Calculated properties

We ran HSEsol on the (100) facet of monoclinic Nb₂WMo₆ (space group C2/m) (12.1 Å slab) and found that its calculated band gap is 0.0 eV. When monoclinic MgAlGaO₄ (space group Cm) is calculated with evGW0@r2SCAN, the calculated band gap is 6.3 eV. We ran HSEsol on the (100) surface of CaRuCoSi2 (space group I-4m2) (6.0 Å film) and found that its calculated band gap is 0.0 eV. We ran r2SCAN on rhombohedral Sc₄SbAs₃O₁₂ (space group R3m) and found that its calculated band gap is 4.4 eV. When the (100) facet of tetragonal Hf₂Zn (space group I4/mmm) (6.4 Å slab) is calculated with r2SCAN+SOC, the calculated band gap is 0.0 eV. We ran HSE06 on the (112̄0) facet of trigonal Mg₂Cd₂S₃Te (space group P3m1) (10.5 Å slab) and found that its calculated band gap is 2.3 eV. When the (010) facet of monoclinic Ag₂Al (space group Cm) (5.8 Å slab) is calculated with HSE06, the calculated band gap is 0.0 eV. When the (001) surface of Y2OS2 (space group P21/c) (6.7 Å film) is calculated with r2SCAN+rVV10, the calculated band gap is 2.8 eV. We ran LDA on the (100) facet of tetragonal RbKMgH₄ (space group I4mm) (4.1 Å slab) and found that its calculated band gap is 2.9 eV. When hexagonal boron nitride (space group P6̄m2) is calculated with HSE06, the calculated band gap is 5.7 eV. In the lab, it shows an optical gap of 6.04 eV (deep-UV cryogenic micro-photoluminescence of the exciton). When a (001)-cut slab of MgZnO₂ (film thickness ~12 Å, {110}-oriented with respect to the parent cubic axes, Sn in place of the outermost Zn) is calculated with PBEsol, the calculated band gap is 0.0 eV. When monoclinic Th₄PNAs₂O₂ (space group Pm) is calculated with r2SCANh, the calculated band gap is 1.3 eV. When the (100) surface of BaRhIrSn2 (space group I-4m2) (8.9 Å film) is calculated with HSE06, the calculated band gap is 0.0 eV. We ran LDA on the (112̄0) facet of rhombohedral YNi₄Ga₂Al (space group R3̄m) (10.0 Å slab) and found that its calculated band gap is 0.0 eV. We ran HSE06 on a (101̄0)-cut slab of WTi₂O₆ (thickness ≈ 13 Å, indices referred to the ordered cell, Mo substituted for the outermost Ti) and found that its calculated band gap is 0.0 eV. We ran HSE06 on the (100) surface of BaPt4Si4 (space group I4/m) (4.2 Å film) and found that its calculated band gap is 0.0 eV. We ran HSE06 on the (110) surface of RuPt3 (space group P4/mmm) (5.8 Å film) and found that its calculated band gap is 0.0 eV. When a (010)-cut slab of IrRh₂In₃ (~13 Å slab cut parallel to the {110} planes of the cubic parent structure) is calculated with HISS+SOC, the calculated band gap is 0.0 eV. We ran HSE06 on the (11-20) surface of PtCu6 (space group R-3) (10.2 Å film) and found that its calculated band gap is 0.0 eV. When tetragonal MnFeAu₈Zn₆ (space group I4/mmm) is calculated with r2SCAN-L, the calculated band gap is 0.0 eV. When orthorhombic Y₂IrNiZn (space group Imm2) is calculated with PBEsol, the calculated band gap is 0.0 eV. We ran LAK on yavapaiite-type BaHfP₂O₈ and found that its calculated band gap is 5.6 eV. We ran PBEsol on the (101̄0) facet of hexagonal NbMnAs (space group P6̄2m) (11.1 Å slab) (remark: not the ground state; doubtful) and found that its calculated band gap is 0.0 eV. We ran HSE12 on the (100) surface of CaZnGa3 (space group I-4m2) (8.3 Å film) and found that its calculated band gap is 0.0 eV.